{"formula": "ordered PbTe0.5S2.5", "sg": "C2/c, monoclinic", "xc": "LAK", "remark": "doubtful: it includes the strain energy of another functional's geometry", "formation energy [eV/atom]": -0.2}
{"formula": "ZrTe2", "sg": "Pa-3, cubic", "measured": "ZrTe2 (P-3m1): formation enthalpy = -294.1 kJ/mol (powder, 298.15 K, fluorine combustion calorimetry)", "xc": "DFT (LDA)", "formation energy [eV/atom]": -0.6}
{"formula": "TaScCl8", "sg": "P2, monoclinic", "xc": "DFT (PBEsol)", "remark": "doubtful: it includes the strain energy of another functional's geometry", "formation energy [eV/atom]": -1.8}
{"formula": "ZnNb2Se6", "sg": "P42/mnm", "xc": "rSCAN", "remark": "doubtful: it includes the strain energy of another functional's geometry", "formation energy [eV/atom]": -0.6}
{"formula": "Sc2BN3", "sg": "C2/m, monoclinic", "xc": "DFT (LDA)", "formation energy [eV/atom]": -1.2}
{"formula": "AlGaO3", "sg": "Cm, monoclinic", "xc": "PBE+D3(BJ)", "remark": "doubtful: it includes the strain energy of another functional's geometry", "formation energy [eV/atom]": -2.5}
{"formula": "ordered Si0.125Ge0.875", "sg": "P3m1, trigonal", "xc": "PET-OMat-S (machine-learned potential)", "formation energy [eV/atom]": 0.0}
{"formula": "NiPtHf2Ge2", "sg": "P-4m2, tetragonal", "xc": "SevenNet-l3i5+D3(BJ) (machine-learned potential)", "formation energy [eV/atom]": -0.9}
{"formula": "zinc-blende MgSe", "sg": "F-43m", "measured": "MgSe (phase not stated): formation enthalpy = -272.9 kJ/mol", "xc": "PET-MAD-S 1.6 (machine-learned potential)", "formation energy [eV/atom]": -1.5}
{"formula": "Zr3SrO6", "sg": "P4/mmm, tetragonal", "xc": "DFT (PBEsol)", "formation energy [eV/atom]": -2.8}
{"formula": "TiZrPbSrO6", "sg": "I-4, tetragonal", "xc": "MACE-MPA-0 (machine-learned potential)", "formation energy [eV/atom]": -2.9}
{"formula": "ordered W0.5Mo0.5RuCo2", "sg": "Amm2, orthorhombic", "xc": "DFT (PBEsol)", "formation energy [eV/atom]": -0.1}